Q: What does M06-SX give for Gd<sub>2</sub>MoO<sub>6</sub> in #121 (pressure: 16 GPa)?
A: The largest spin moment on one atom is 6.883 μB.

Q: What does WC give for wolframite nickel tungstate (under uniaxial strain of +1.5% in the [010] direction)?
A: The largest spin moment on one atom is 1.566 μB.
When unstrained NiWO4 (P2/c) is measured, the ordered moment is 2.25 μB (single crystal, for Ni, single-crystal neutron diffraction).

Q: What does DFT (r2SCAN) give for LuVO<sub>3</sub> perovskite?
A: The largest spin moment on one atom is 1.843 μB.
Measurements on LuVO3 (Pnma) find an ordered moment of 1.2 μB (single crystal, for V, single-crystal neutron diffraction and spherical neutron polarimetry).

Task: estimate the hybrid DFT (HSE06) result for Mg<sub>2</sub>VTaN<sub>4</sub> in #10.
Answer: largest spin moment on one atom 1.652 μB